Calculated properties

Within r2SCAN, BeZn4SeTe4 in Imm2 is found to have a volume of 26.2 Å³/atom.

Within r2SCAN+D3(BJ)-ATM+SOC, RuO4 in C2/c (at 6 GPa) is found to have a volume of 12.2 Å³/atom.

BaNaSF in P4/nmm, No. 129 (under uniaxial strain of +2.4% in the [001] direction) was studied in PBEsol+D3(BJ), where its volume equals 21.5 Å³/atom.

Al4Se3S3 in Cm, No. 8 (under uniaxial strain of -0.5% in the [001] direction) was studied in r2SCAN+D3(BJ), where its volume equals 21.1 Å³/atom.

In experiments on CdF2 (Fm-3m), the volume is 13.03 Å³/atom (diffraction). fluorite CdF2 was studied in PET-OMAD-S (machine-learned potential), where its volume equals 13.1 Å³/atom.

When Cu3K3P2 (R-3m) is measured, the volume is 23.53 Å³/atom (diffraction). Within PET-OMAD-S (machine-learned potential), Cu3K3P2 in R-3m, No. 166 is found to have a volume of 22.4 Å³/atom.

Measurements on HgO2 (Pbca) at ambient pressure find a volume of 14.62 Å³/atom (diffraction). Within r2SCAN, HgO2 in Pa-3, No. 205 (pressurized to 15 GPa) is found to have a volume of 12.4 Å³/atom.

Sc2Ba2P2N in I4/mmm, No. 139 was studied in SevenNet-l3i5 (machine-learned potential), where its volume equals 26.7 Å³/atom.